AlNiPt2 [P4/mmm], (101)-oriented surface by r2SCAN meta-GGA -> work function 4.7 eV
PdBa2GeSi2 [Pmm2], (111)-oriented surface by the study of adsorption in the RPA (on RPBE's orbitals and structures) -> energy of CO on one atom less that at its best other site, in the RPA 0.04 eV
Tl3AsSe3 [R3m] by r2SCAN+rVV10 -> energy above competing phases -24 meV/atom
YNaTe2 [R-3m] by G0W0@r2SCAN -> calculated band gap by G0W0 2.43 eV
VLaSr2O3N2 [P21/c] by r2SCAN meta-GGA -> density 5.42 g/cm³, energy above competing phases 5 meV/atom, cohesive energy 5.85 eV/atom
Nb2NSe2 [P63mc] by r2SCAN+rVV10 -> barrier to sliding 1.37 meV/Å², barrier to sliding, at the harder gap if there are two 1.37 meV/Å²
SrLa2Y5NiBi6S2 [P63mc] by r2SCAN+rVV10 -> volume 29 Å³ per atom
NaFeCO6Se [R3] by r2SCAN+U -> bulk modulus 61 GPa
AlSc3O6 [R-3] by r2SCAN meta-GGA -> density 3.90 g/cm³, energy above competing phases -1 meV/atom, cohesive energy 6.99 eV/atom
BeBaH2F2 [Pnma] by r2SCAN0 -> formation energy -2.3 eV per atom
MoWO6 [Pmn21] by r2SCAN+U+rVV10 -> formation energy -2.0 eV per atom
CdDyCsSe3 [Cmcm] by r2SCAN meta-GGA -> volume 32 Å³ per atom [measured: volume 31.00 Å³/atom (153 K, diffraction)]
Ir2TeS3 [Pnma], (001)-oriented surface by r2SCAN+rVV10 -> surface energy 0.9 J/m²
Mo2FeCuO8 [C2/c] by HSE06 hybrid DFT -> volume 14 Å³ per atom
B3ON2F [Pnma] by HSE06 hybrid DFT -> calculated band gap 6.4 eV
PtHfGe [P63mc] by r2SCAN meta-GGA -> shear modulus 66 GPa, Young's modulus 173 GPa
α-LiAlO2 [R-3m] by DFT (PBEsol) -> shear modulus 108 GPa, Young's modulus 260 GPa
Sn3Sb2Te3 [R3m] by r2SCAN+rVV10 -> exfoliation energy 34.5 meV/Å², exfoliation energy without the dispersion term 17.9 meV/Å²
MoK2O4 [C2/m], (100)-oriented surface by r2SCAN meta-GGA -> surface energy 0.3 J/m²
MgLi2O2 [P-3m1] by r2SCAN meta-GGA -> hole self-trapping energy 0.44 eV, depth of the self-trapped hole's level 1.45 eV
Sc3O [P63/mcm] by r2SCAN meta-GGA -> volume 18 Å³ per atom
2H-SiC, B(C) by r2SCAN+rVV10, against HSE06's band edges -> dopant acceptor level above the valence-band top 0.82 eV, defect's deepest level, from the nearer band edge 0.82 eV
Ag3BiAl4O12 [Im-3] by HSE06 hybrid DFT -> calculated band gap 2.3 eV
Pb2TiS4 [Pbam], (111) surface by r2SCAN+rVV10 (remark: perhaps lowered by a distortion) -> surface energy 0.4 J/m²